DFT (r2SCAN) gives Sr3Cu2P4 (C2/m) a reflectance (450 nm) of 39 %, a reflectance (550 nm) of 36 %, a reflectance (633 nm) of 37 % and a reflectance (650 nm) of 37 %.

r2SCAN+rVV10 gives C₁₅H₁₄N₂O₆ (P1̄) an electrons per atom (filled shells, C 2p) of 2.6, a band centre from the valence band top (filled shells, C 2p) of -4.96 eV, an electrons per atom (filled shells, H 1s) of 0.6, a band centre from the valence band top (filled shells, H 1s) of -5.67 eV, an electrons per atom (filled shells, O 2p) of 4.6 and a band centre from the valence band top (filled shells, O 2p) of -3.89 eV.

r2SCAN+U shifted to the HSE06 gap gives K₂Co(SO₄)₂·6H₂O (P2₁/c) a refractive index at 589 nm (perpendicular to the bc plane) of 1.51, a refractive index at 589 nm (along b) of 1.52 and a refractive index at 589 nm (along c) of 1.53. In experiments on it, the refractive index is 1.4973 (monoclinic, single crystal, at 670 nm, greatest principal value) and the refractive index is 1.4807 (monoclinic, single crystal, at 589 nm, least principal value).

r2SCAN+U predicts that MgFe₂AsO₄ (C2/c) has a mean Bader basin volume (Mg) of 5.1 Å³, a mean Bader basin volume (Fe) of 9.9 Å³, a mean Bader basin volume (As) of 14.6 Å³ and a mean Bader basin volume (O) of 12.6 Å³.

r2SCAN+U+rVV10 predicts that Cu₃O₂(AsF₆) (C2/m) has an electrons per atom (filled shells, Cu 3d) of 9.4, a band centre from the Fermi level (filled shells, Cu 3d) of -3.33 eV, an electrons per atom (filled shells, As 4s) of 0.6, a band centre from the Fermi level (filled shells, As 4s) of -13.06 eV, an electrons per atom (filled shells, As 4p) of 0.9 and a band centre from the Fermi level (filled shells, As 4p) of -9.29 eV.

r2SCAN + SOC predicts that (CH₆N₃)(BF₄) (R3m) has a r2SCAN gap with the coupling of 6.25 eV. Experimentally, it has an optical gap of 6.42 eV (UV transmission cut-off edge).

DFT (r2SCAN) predicts that Rh₆Zn₅Sb (Immm) has an electrons per atom (filled shells, Rh 4d) of 8.7, a band centre from the Fermi level (filled shells, Rh 4d) of -2.31 eV, an electrons per atom (filled shells, Zn 3d) of 10, a band centre from the Fermi level (filled shells, Zn 3d) of -6.98 eV, an electrons per atom (filled shells, Sb 5s) of 1.5 and a band centre from the Fermi level (filled shells, Sb 5s) of -11.00 eV.

DFT (r2SCAN) gives LiSrLaO₃ (Pnma) a nearest neighbours (Li–O) of 1.92 Å, a nearest neighbours (La–O) of 2.42 Å and a nearest neighbours (Sr–O) of 2.53 Å.

DFT (r2SCAN) predicts that ThPtSi (I41md) has an interband ε2 (3 eV) of 12 and an interband ε2 (5 eV) of 9.2.

DFT (r2SCAN) predicts that FeNi₅ (Cmmm) has a reflectance (450 nm) of 67 %, a reflectance (550 nm) of 67 %, a reflectance (633 nm) of 67 % and a reflectance (650 nm) of 67 %.

DFT (r2SCAN) predicts that Y₂Ni₃Ga₄Al (P4̄m2) has an interband ε2 (3 eV) of 11 and an interband ε2 (5 eV) of 9.3.

DFT (r2SCAN) predicts that Pd2ZnAl2 (P4/mbm) has a mean interband ε2 from 800 to 2500 nm of 26.

r2SCAN+rVV10 gives Rb₂HfI₅Br (I4mm) a volume of 41 Å³ per atom.

r2SCAN+rVV10 predicts that orthorhombic BaI2 (Pnma) has an elastic constant (C44) of 7.8 GPa, an elastic constant (C55) of 9.2 GPa and an elastic constant (C66) of 16.6 GPa.

DFT (r2SCAN) gives ScB₁₂H₁₂ (C2/c) a formation energy of -0.3 eV per atom.

DFT (r2SCAN) predicts that IrSnGe (F4̄3m) has a bulk modulus of 139 GPa.

r2SCAN+rVV10 predicts that C₂₀H₁₇ClN₂O₄ (P1) has a bulk over shear modulus of 3.15, a longitudinal sound speed of 3.72 km/s, a transverse sound speed of 1.76 km/s, a mean sound speed of 1.98 km/s, a Debye temperature of 278 K and a minimum lattice thermal conductivity of 0.90 W/(m K).

DFT (r2SCAN) predicts that Ni₂Pd₈Ag (C2/m) has a formation energy of 0.0 eV per atom.

DFT (r2SCAN) predicts that manganese disulphide (Pnnm) has a states at the Fermi level of 0.24 per eV per atom.

DFT (r2SCAN) predicts that HfGaSi (Cmcm) has an interband ε2 (3 eV) of 24 and an interband ε2 (5 eV) of 13.

DFT (r2SCAN) gives MoRh₆Pt₂ (C2/m) a formation energy of -0.2 eV per atom.

DFT (r2SCAN) predicts that Ho₃CuGeS₇ (P6₃) has a mean electron effective mass of 0.71 electron masses.

r2SCAN+rVV10 gives SrY6OsBr12 (R-3) a states at the Fermi level per eV per atom of its element (Sr 4d) of 0.030, a states at the Fermi level per eV per atom of its element (Y 4d) of 0.55, a states at the Fermi level per eV per atom of its element (Os 5d) of 0.023 and a states at the Fermi level per eV per atom of its element (Br 4p) of 0.022.

r2SCAN + SOC predicts that CsMnIn₂Br₅ (I4/mcm) has a magnetic anisotropy constant of -0.052 MJ/m³ and a magnetic anisotropy energy of -0.097 meV per magnetic atom.